First-principles data

When monoclinic ordered Ga0.5Al0.5P0.75As0.25 [Pm] (ε = +3.6% along [100], all other strain components zero) is calculated with DFT-PBEsol, the mean electron mass is 0.32 electron masses.
When trigonal Al2GaN3 [P3m1] is calculated with PBEsol0, the calculated smallest direct gap is 4.781 eV. In experiments on Al2GaN3 (alloy, P63mc), the band gap is 4.87 eV (film, optical transmittance and reflectance).